Simulation summary

## Li3Ce2Hg9 (P-4m2)
PBE results
density: 10.94 g/cm³
energy above competing phases: 39 meV/atom
cohesive energy: 1.40 eV/atom
states at Fermi level: 1.09 per eV per atom

## orthorhombic La2Cu2O5 (Pbam)
r2SCAN results
spin polarisation of a current along its best direction: 0.0 %
largest altermagnetic splitting: 0.00 eV
mean altermagnetic splitting: 0.000 eV
lead of the best altermagnetic order over the best other: -93.4 meV per magnetic atom

## Na2S3 (Cmc21)
r2SCAN+rVV10 results
formation energy: -0.81 eV/atom
expt.: Na2S3 (phase not stated): formation enthalpy -103.4 kcal/mol (298 K)

## GaTa4Te4Se4 (F-43m)
PBE results
density: 8.05 g/cm³
cohesive energy: 4.84 eV/atom
states at Fermi level: 0.87 per eV per atom

## tetragonal Ba2CoF6 (I4/mmm)
r2SCAN+U results
formation energy: -3.59 eV/atom

## orthorhombic CuMn2O5(OH) (Pmn21)
r2SCAN results
computed band gap: 0.27 eV

## β-zirconium nitride bromide
r2SCAN+D3 results
magnetic moment: 0.00 μB/atom

## rhombohedral MnCr2TiS6 (R3)
r2SCAN results
volume: 17.7 Å³/atom

## orthorhombic Nb5SiB4 (Pmmn)
PBE results
magnetic moment: 0.00 μB/atom

## orthorhombic Ti2VFeAs2 (Immm)
r2SCAN results
largest atomic moment: 2.37 μB
magnetisation: 0.00 T
size of the spin polarisation at Fermi level: 0.0 %
lead of parallel spins over the best other order: -27.2 meV per magnetic atom

## tetragonal ordered Be3As1.5P0.5 (P42/nmc)
r2SCAN results
density: 3.57 g/cm³
energy above competing phases: 4 meV/atom
cohesive energy: 3.69 eV/atom

## tetragonal MgMnTe2 (P-4m2)
r2SCAN+rVV10 results
largest atomic moment: 4.36 μB
magnetisation: 0.00 T
lead of parallel spins over the best other order: -59 meV per magnetic atom

## orthorhombic ScAuZn (Cmcm)
r2SCAN results
bulk modulus: 110 GPa

## hexagonal Sc3Ni2In4 (P-6)
r2SCAN results
shear modulus: 56 GPa
Young's modulus: 141 GPa

## Mg5Tl (Cm)
r2SCAN results
magnetic moment: 0.00 μB/atom

## hexagonal EuMgSi (P-62m)
r2SCAN results
magnetic moment: 2.33 μB/atom
expt.: EuMgSi (Pnma): saturation moment per atom 2.3 μB (powder, 3 K, vibrating sample magnetometry)

## hexagonal IrZn3 (P63/mmc)
r2SCAN results
volume: 13.6 Å³/atom

## LiMnAs (P4/nmm)
HSE06 results
formation energy: -0.74 eV/atom

## rhombohedral CoAuO2 (R-3m), no spin
r2SCAN+U results
bulk modulus: 213 GPa

## LaLuIr4P4 (P4mm)
r2SCAN results
bulk modulus: 195 GPa

## hexagonal Li4HgAs2 (P63/mmc)
r2SCAN results
volume: 20.9 Å³/atom

## CrVCl4 (P2/m)
r2SCAN+U results
density: 3.09 g/cm³
energy above competing phases: 47 meV/atom

## tetragonal Na3IrH4 (I4/mmm)
r2SCAN results
density: 4.64 g/cm³
energy above competing phases: 68 meV/atom
cohesive energy: 2.78 eV/atom

## BaCdTl (P63/mmc)
r2SCAN results
formation energy: -0.43 eV/atom